DFT results

formula, space group, system, observed, method, remark, result
monoclinic Cd6SSe2Te3, Pm, -, -, GGA-PBEsol, -, "isotropic shear modulus μ (Hill approximation) 14.87 GPa; Young's modulus (Voigt–Reuss–Hill average) 40.34 GPa; isotropic Poisson ratio (VRH) 0.357; speed of sound (longitudinal, polycrystalline) 3.425 km s⁻¹; aggregate shear-wave velocity VS 1.617 km s⁻¹"
Al2BN2P, Imm2, -, -, LAK, doubtful: it includes the strain energy of another functional's geometry, E_form -0.91 eV atom⁻¹
tetragonal N4Sr2TiZr, P4mm, lattice fixed to that of Ba2ZrTiN4, -, r²SCAN, doubtful: two programs disagree under PBEsol, mean electronic dielectric constant ε∞ 6.622; n∞ (orientational average) 2.573
orthorhombic Al4NiRhRu2, Pmm2, uniaxially strained by -1% along [100], -, HISS, -, atomic volume 12.6 Å³/atom
monoclinic Al5GaTe6, Cm, -, -, DFT-LDA, -, E_form -0.38 eV atom⁻¹
tetragonal Au2CuIn2Sb, P-4m2, -, -, HSE, -, N(E) within ~0.2 eV of EF 0.265 states/eV per atom
rhombohedral Hf2Te6Ti, R-3, -, -, optB88-vdW, -, N(E) within ~0.2 eV of EF 0.413 states/eV per atom
hexagonal B4TaV, P6/mmm, superlattice period 1 + 1, -, HSE, -, atomic volume 8.4 Å³/atom
monoclinic BaNiO4Sr2, C2/c, at p = 7.5 GPa, -, HSE, -, max. atomic spin moment ms 1.482 μB
Zr2CAs, R3m, -, -, r²SCAN, -, basal-plane resistivity scaling figure of merit (ρ0λ) 12.69 10⁻¹⁶ Ω m²; ρ0λ along c 27.19 10⁻¹⁶ Ω m²
tetragonal B2NP, P-4m2, biaxially strained by -1.5% in the (110) plane, -, PET-OMat-S (machine-learned potential), -, total energy per atom referenced to zero strain 6.652 meV/atom; direction-averaged in-plane stress σip (positive for tension) -8.350 GPa
triclinic Br5CaIIn2Pb, P1, -, -, r²SCAN, -, frequency of the highest optical mode at Γ in the computed cell 188.5 cm⁻¹; ΔH_mix relative to CaIn2PbBr6 (R3) and CaIn2PbI6 (R3) 0.948 meV/atom
triclinic Ca2V2O7 (calcium pyrovanadate), P-1, uniaxially strained by +1.5% along [010], "Ca2V2O7 (P-1): a = 6.668, b = 6.923, c = 7.018 Å (powder XRD, on the paper's own axes)", r²SCAN, -, cell length a 6.655 Å; b-axis lattice constant 7.048 Å; c lattice constant 7.014 Å; ρ_calc 3.341 g/cm^3; average nearest-neighbor distance ⟨dNN⟩ 1.824 Å; smallest first-neighbour distance of vanadium 1.659 Å
monoclinic Ge9Pb, Cm, -, -, r²SCAN, -, atomic volume 24.4 Å³/atom
tetragonal AgNi2Zn, P4/mmm, -, -, DFT-LDA, -, lowest optical phonon frequency at Γ (imaginary shown as negative) 152.4 cm⁻¹
orthorhombic Co3Ga3Mn3NbTa2, Imm2, -, -, r²SCAN, -, E_form -0.18 eV atom⁻¹